trigonal Te (P3121), (0001) surface, 6.0 Å film; HSEsol; computed smallest direct gap: 1.222 eV; vs lab value: bulk Te (P3121): band gap 0.33 eV